Calculated properties

With r2SCAN+U, we obtain for the magnesium cobalt platinum oxide MgCoPt6O12 (space group Pmmm, No. 47) a site magnetic moment (max.) of 2.66 μB, a magnetic polarization J of 0.00 T and an energy gain of the FM state over the most stable alternative spin configuration of -2 meV per magnetic atom. Calculations on Y2TeS2 (space group Pnma) (temperature: 300) with Boltzmann equation in r2SCAN yield a Tr(κ_L)/3 at 300 K from DFT (r2SCAN) and the Boltzmann transport equation of 1.83 W/m·K, a r2SCAN phonon thermal conductivity κ_ph in the direction of poorest heat conduction at 300 K of 1.26 W/m·K, a κ_L,max/κ_L,min (r2SCAN, 300 K) of 2.18, a mode-averaged phonon linewidth normalized by frequency at 300 K with the r2SCAN meta-GGA of 2.3 % and a fraction of the phonon thermal conductivity carried by interband tunneling at 300 K (r2SCAN BTE) of 12.16 %. Calculations on the lithium iron fluoride Li2Fe3F8 (space group C2/m, No. 12) with HSE06 yield a calculated smallest direct gap of 3.83 eV, a crystallographic density D_x of 3.52 g/cc and a decomposition energy ΔE_d (compound minus competing phases) of 72 meV atom⁻¹. Calculations on S2Si (space group P4_2/mnm, No. 136) (donors: 5, acceptors: 5, bias: 0.3, permittivity: 11.7) with HSE06 with spin-orbit coupling yield a calculated smallest vertical gap relative to the band gap E_g of 0.00 eV and an n-side electron DOS mass of 0.21 m0. Calculations on Sc6RhTe2 (space group P-62m) with r2SCAN yield a volume per atom of 22.0 Å³ per atom. Experimentally, it has a volume of 22.00 Å³/atom (diffraction). With Boltzmann equation in r2SCAN, we obtain for GeMg2N4Sn (space group Pmn2_1, No. 31) a fraction of the phonon thermal conductivity carried by interband tunneling at 300 K (r2SCAN BTE) of 0.33 %, a lattice thermal conductivity anisotropy ratio κ_max/κ_min at 300 K (BTE, r2SCAN) of 1.40, a lattice contribution to the thermal conductivity along the least conducting axis at 300 K, calculated by solving the BTE with the r²SCAN functional of 42.19 W/m·K, a mean relative phonon linewidth at 300 K (BTE, r2SCAN) of 0.39 % and a mean phonon thermal conductivity at 300 K calculated with the r2SCAN functional of 52.0 W/m·K. With r2SCAN, we obtain for the rhenium silicide ReSi (space group P2_13, No. 198) a ΔE_f of -0.29 eV atom⁻¹. Measurements on it find a formation enthalpy of -52.9 kJ/mol (298 K). With Boltzmann equation in the hybrid HSE06, we obtain for the hafnium tin oxide HfSnO4 (space group Cmmm, No. 65) a proportion of lattice thermal conductivity due to interband phonon tunnelling at 300 K (Boltzmann transport, HSE06) of 1.08 %, a κ_L anisotropy (max/min) at 300 K from the HSE06 phonon BTE of 1.87, a lowest principal lattice thermal conductivity (LTC) at 300 K from an HSE06 phonon BTE calculation of 25.51 W/m·K, an average phonon linewidth as a percentage of frequency at 300 K from a BTE calculation at the HSE06 level of 1.03 % and an average lattice thermal conductivity at 300 K (HSE06) of 33.8 W/m·K. With r2SCAN, we obtain for the scandium zinc germanide Sc2ZnGe2 (space group P4/mbm, No. 127) a net magnetization of 0.00 Bohr magnetons per atom. With r2SCAN with independent particles and HSE06's gap, at 589 nm, we obtain for α-LiFeO2-type InLiO2 a refractive-index anisotropy Δn at 589 nm (when below the direct energy gap) of 0.016 and a sub-direct-gap refractive index n(589 nm) of 1.95. With r2SCAN, we obtain for the neodymium zinc germanide Nd2Zn6Ge3 (space group P-62m, No. 189) (wavelength: 918, thickness: 10) a minimum ħω_p over polarizations of 1.69 eV, a middle principal plasma frequency normalised by the highest of 0.78, an optical reflectivity at a wavelength of 918 nm of 54 %, a −ε′/ε″ (918 nm) of 0.00, a CIELAB lightness of 82 and a color coordinate a* of -2. With r2SCAN, we obtain for the scandium sulfide Sc4S (space group R-3m, No. 166) a crystallographic density D_x of 3.08 g/cc, a decomposition energy ΔE_d (compound minus competing phases) of 63 meV atom⁻¹, a cohesive energy of the solid of 4.60 eV atom⁻¹ and a total density of states (TDOS) at E_F of 0.71 per eV per atom. Calculations on the holmium cobalt germanide HoCoGe3 (space group Cmmm, No. 65) with r2SCAN yield a plasma energy ħω_p (r2SCAN) of 3.78 eV, a r2SCAN resistivity of a square wire of width 8 nm at 300 K of 57.2 μΩ·cm, an electron-phonon resistivity at 77 K in the Ziman approximation of 8.89 μΩ·cm, a r2SCAN Drude scattering time τ at 300 K of 6.8 fs, a phonon-limited temperature coefficient of resistivity α (r2SCAN, 300 K) of 0.356 % per K and a ρ_max/ρ_min over crystal directions in r2SCAN of 1.72. Calculations on ordered Mg0.4Cd0.6Se (space group I-4m2, No. 119) with G0W0 with the Wannier-Mott model (from r2SCAN) (remark: with the binding by the Wannier-Mott model) yield a calculated optical band gap (G0W0-BSE) of 2.59 eV and a G0W0-BSE energy of the first direct exciton of 2.59 eV. With r2SCAN, we obtain for Ba2SrUO6 (space group Fm-3m) a crystallographic density D_x of 6.53 g/cc, a decomposition energy ΔE_d (compound minus competing phases) of 74 meV atom⁻¹ and a cohesive energy of the solid of 6.11 eV atom⁻¹. With r2SCAN, from the Fermi surface, we obtain for Sc2Pd3Ga (space group P-3m1) an average plasma frequency ω_p of 4.26 eV. Calculations on hübnerite (MnO4W) with Boltzmann equation in r2SCAN+U (remark: without scattering by spins) yield a lattice thermal conductivity anisotropy κ_max/κ_min at 300 K (r2SCAN+U) of 2.13, a smallest principal value of the r2SCAN+U lattice thermal conductivity tensor at 300 K of 3.61 W/m·K and a r2SCAN+U BTE lattice thermal conductivity κ_lat at 300 K, averaged over x, y and z of 5.44 W/m·K. With r2SCAN, we obtain for the (130) facet of hafnium niobium carbide Hf2NbC3 (space group Immm, No. 71) a surface energy per unit area of 1.70 J/m^2. Calculations on SrGa2 intermetallic (space group P6/mmm, No. 191) with r2SCAN, harmonic yield a r2SCAN-calculated lowest optical vibrational frequency at Γ (minus sign for imaginary modes) of 86 cm⁻¹, an ω_max(Γ) (r2SCAN, no LO-TO splitting) of 218 cm⁻¹, a lowest r2SCAN phonon frequency at zone-boundary points q = G/2 (negative if imaginary) of 64 cm⁻¹, a largest imaginary phonon frequency (r2SCAN, given as negative, 0 if none) of 0 cm⁻¹, a phonon cutoff frequency from r2SCAN of 227 cm⁻¹ and an average phonon frequency ⟨ω⟩ calculated with r2SCAN of 125 cm⁻¹. Calculations on chalcopyrite P2SiZn with HSE06 with spin-orbit coupling where it matters, at 300 K yield a valence-band DOS effective mass m_d* from HSE06 of 0.50 m0. Calculations on the magnesium zirconium oxide Mg2ZrO4 (space group P4_122, No. 91) with r2SCANh yield an electronic dielectric constant of 3.30, a lowest optical phonon frequency at Γ of 110 cm⁻¹ and a highest zone-centre vibrational frequency including the LO shift of 747 cm⁻¹. With G₀W₀@r2SCAN (with r2SCAN's spin-orbit coupling added), we obtain for In6S2Se3 (space group P2_1/m, No. 11) a calculated minimum direct band gap (G0W0+SOC) of 0.94 eV and a calculated energy of the minimum direct gap above E_g in G₀W₀ with SO coupling of 0.02 eV. Calculations on the (10-17) facet of yttrium silver telluride Y2AgTe (space group R-3m, No. 166) with r2SCAN yield a surface energy per unit area of 0.81 J/m^2. Calculations on C2SbTi3 (space group P6_3/mmc, No. 194) with r2SCAN yield a calculated E_gap of 0.00 eV.